PET-OMat-S (machine-learned potential) gives NbRu2Mg [Fm-3m] a volume of 15.5 Å³ per atom. DFT-HSE06 predicts that orthorhombic dinickel silicide (-1.5% biaxial strain in the (100) plane) has a volume of 10.6 Å³ per atom. Experiment gives unstrained Ni2Si (Pnma) a volume of 10.92 Å³/atom (diffraction). DFT-r2SCAN predicts that Ba3Sr2CaO6 [C2] has a volume of 18.7 Å³ per atom. N12 predicts that BaPrAlO4 [Fmm2] (remark: doubtful: it relaxed to a cell whose proportions differ from the given one's by over 8%) has a volume of 13.4 Å³ per atom. MACE-MPA-0 (machine-learned potential) gives Cs2LiYI6 [Fm-3m] (+1% uniaxial strain along [110]) a volume of 44.7 Å³ per atom. DFT-r2SCAN predicts that CaMgOS [P63mc] has a volume of 18.2 Å³ per atom. DFT-PBEsol gives NbGe7C8 [P3m1] a volume of 12.2 Å³ per atom. DFT-r2SCAN gives CrTi3C2N2 [P-6m2] a volume of 10.1 Å³ per atom. GFN1-xTB (tight binding) predicts that ordered W0.5Mo0.5Se2 [Cmm2] (remark: doubtful: it relaxed to a cell whose proportions differ from the given one's by over 8%) has a volume of 19.5 Å³ per atom. PET-OMAD-S (machine-learned potential) predicts that ordered Mg0.5Hg0.5SiAs2 [C2] has a volume of 23.6 Å³ per atom. EAM (force field) predicts that Pt2Cu4Al [R3m] has a volume of 13.5 Å³ per atom. PET-OMat-S (machine-learned potential) predicts that Fe3Pt4Al [Pmmm] has a volume of 13.4 Å³ per atom.